Simulation summary

Au1 Hf2 V1 (P4/nmm) | DFT (r2SCAN) | atomic volume: 18.6 Å^3/atom
Au1 Rb1 (Fm-3m) | DFT (r2SCAN) | atomic volume: 42.1 Å^3/atom [measured: Au1 Rb1 (Pm-3m): volume 34.41 Å³/atom (293 K, diffraction)]
Mg6Bi3As (R-3) | HSE06 with spin-orbit coupling | theoretical bandgap: 0.37 eV
Co1 Ir1 Mn2 Si2 (Pmn2_1) | DFT (r2SCAN) | stabilisation energy of spiral magnetic order with respect to the lowest-energy collinear order: 0.0 meV per magnetic atom | magnitude of the spin-spiral wave vector q: 0 ° per nm | canting angle from collinear alignment of the spin spiral's closest spins that rotate relative to each other: 0.00 deg | share of the cost of twisting the spins removed by exchange frustration: 25 %
Al1 H4 Li1 (P2_1/c) | diffusion Monte Carlo on cohesion (with LDA's fixed nodes, against r²SCAN) | DMC correction to E_coh: 0.01 eV/atom
Mn1 S6 Si1 W1 (Pc) | r²SCAN+rVV10 | theoretical smallest valence-to-conduction band separation at the same k-point: 0.44 eV
As2 O9 V3 (P2_1) | r²SCAN+U | atomic volume: 12.7 Å^3/atom
Cr2 S4 V3 (Cm) | DFT (r2SCAN) | atomic volume: 16.0 Å^3/atom
N28 Si16 Sr3 Ti4 (P-43m) | DFT (r2SCAN) (remark: the magnetic order is undecided) | maximum local moment m_max: 0.38 Bohr magnetons | saturation magnetisation μ_0M_s: 0.04 T | absolute spin polarisation at the Fermi level: 100 % | FM stabilisation energy against the most favourable competing order: 2 meV per magnetic atom
Al8 Fe1 Mo2 (C2/m) | DFT (r2SCAN) | net spin moment: 0.00 μ_B/atom
B2 O2 S1 (R32) | diffusion Monte Carlo on cohesion (with LDA's fixed nodes, against r²SCAN+rVV10) | DMC correction to E_coh: -0.10 eV/atom
Be4SiP4 (P63mc) | DFT (r2SCAN) | crystallographic density Dx: 2.36 g cm⁻³ | formation energy with respect to competing phases: 124 meV per atom | energy of cohesion: 3.97 eV/atom
La3 Mn1 N5 (I4/mcm) | DFT (r2SCAN) | shear modulus G: 67 GPa | Young's modulus of elasticity: 173 GPa
MnFe3N4 (P-43m) | DFT (r2SCAN) | atomic volume: 10.9 Å^3/atom
Sc2TiO5 (C2/m) | r²SCAN+U | heat of formation: -3.57 eV/atom
Fe1 O2 Rb1 (P2_1) | r²SCAN+U | B0: 35 GPa